CsCl-type ruthenium aluminide, (001) biaxial strain, ε = +2.4% by MACE-MPA-0 (machine-learned potential) (remark: without LO-TO splitting) -> highest Γ-point phonon frequency 265 cm-1
InGaPAs (space group R3m, No. 160) by PET-OMAD-S (machine-learned potential) (remark: without LO-TO splitting) -> highest Γ-point phonon frequency 336 cm-1
MnFe₂CoNi₈ (space group P4/mmm, No. 123) by PET-OMat-S (machine-learned potential) (remark: without LO-TO splitting) -> highest Γ-point phonon frequency 281 cm-1
Hf₂MoTiO₈ (space group P4̄2m, No. 111) by CHGNet 0.3.0 (machine-learned potential) (remark: without LO-TO splitting) -> highest Γ-point phonon frequency 703 cm-1
NaCl-type lanthanum antimonide, (001) biaxial strain, ε = +1% by vdW-DF2 (remark: without LO-TO splitting) -> highest Γ-point phonon frequency 104 cm-1
Na3As-type sodium antimonide, (0001) biaxial strain, ε = +0.75% by PBE+D3(BJ) (remark: without LO-TO splitting) -> highest Γ-point phonon frequency 210 cm-1
hcp copper, (0001) biaxial strain, ε = -2% by DFT (PBE) (remark: without LO-TO splitting) -> highest Γ-point phonon frequency 244 cm-1
wurtzite boron nitride, (0001) biaxial strain, ε = +1.5% by DFT (PBE) (remark: without LO-TO splitting) -> highest Γ-point phonon frequency 1097 cm-1; vs measured: unstrained BN (hexagonal, AA' stacking, P63/mmc): highest zone-centre phonon = 1367 cm⁻¹ (infrared spectroscopy)
Ga2S2Se (space group P-3m1), on the lattice of Al2S2Se by PBE+D3(BJ) (remark: without LO-TO splitting) -> highest Γ-point phonon frequency 337 cm-1
Au₂PbS₃ (space group Cc, No. 9) by PET-OMat-S (machine-learned potential) (remark: without LO-TO splitting) -> highest Γ-point phonon frequency 330 cm-1
zinc-blende gallium phosphide, at 4 gigapascals by DFT (PBE) (remark: without LO-TO splitting) -> highest Γ-point phonon frequency 363 cm-1; vs measured: GaP (F-43m) at ambient pressure: highest zone-centre phonon = 366 cm⁻¹ (300 K, infrared reflectivity)
3C-silicon carbide (space group F4̄3m, No. 216), (001) biaxial strain, ε = +1% by DFT (PBEsol) (remark: without LO-TO splitting) -> highest Γ-point phonon frequency 779 cm-1; vs measured: unstrained SiC (3C (zinc blende), F-43m): highest zone-centre phonon = 797.5 cm⁻¹ (292 K, FTIR reflectance)
L10 CoPt (space group P4/mmm, No. 123) by DFT (PBEsol) (remark: without LO-TO splitting) -> highest Γ-point phonon frequency 224 cm-1
LiScO2 (space group Pnma) by SevenNet-0 (machine-learned potential) (remark: without LO-TO splitting) -> highest Γ-point phonon frequency 653 cm-1
double perovskite Cs₂CuBiCl₆, at 8 gigapascals by SevenNet-l3i5 (machine-learned potential) (remark: without LO-TO splitting) -> highest Γ-point phonon frequency 349 cm-1
B1 aluminum nitride, (110)-plane biaxial strain: -4.5%, cell clamped out of plane by DFT (PBE) (remark: without LO-TO splitting) -> highest Γ-point phonon frequency 626 cm-1; vs measured: AlN (F-43m): highest zone-centre phonon = 646 cm⁻¹ (film, infrared spectroscopic ellipsometry)
wurtzite CuCl (space group P63mc), -3% biaxial strain in the (0001) plane by GFN1-xTB (tight binding) (remark: without LO-TO splitting) -> highest Γ-point phonon frequency 265 cm-1; vs measured: unstrained CuCl (F-43m): highest zone-centre phonon = 166 cm⁻¹ (4.2 K, inelastic neutron scattering)
Zr₂CuSe₄ (space group Fd3̄m, No. 227) by GFN1-xTB (tight binding) (remark: without LO-TO splitting) -> highest Γ-point phonon frequency 249 cm-1
TaHfWC3 (space group Imm2) by MACE-MPA-0 (machine-learned potential) (remark: without LO-TO splitting) -> highest Γ-point phonon frequency 628 cm-1
germanium monosulfide (space group R3m, No. 160) by DFT (LDA) (remark: without LO-TO splitting) -> highest Γ-point phonon frequency 128 cm-1
BaFCl (space group P4/nmm) by DFT (PBEsol) (remark: without LO-TO splitting) -> highest Γ-point phonon frequency 283 cm-1
Cs2AuInBr6 (space group Fm-3m), on the lattice of Rb2AuInBr6 by DFT (PBE) (remark: without LO-TO splitting) -> highest Γ-point phonon frequency 150 cm-1
In₂Al₂GaSb₅ (space group C2, No. 5) by PET-OMat-S (machine-learned potential) (remark: without LO-TO splitting) -> highest Γ-point phonon frequency 290 cm-1
HgZnSiTe₄ (space group I4̄, No. 82) by PET-OMAD-S (machine-learned potential) (remark: without LO-TO splitting) -> highest Γ-point phonon frequency 354 cm-1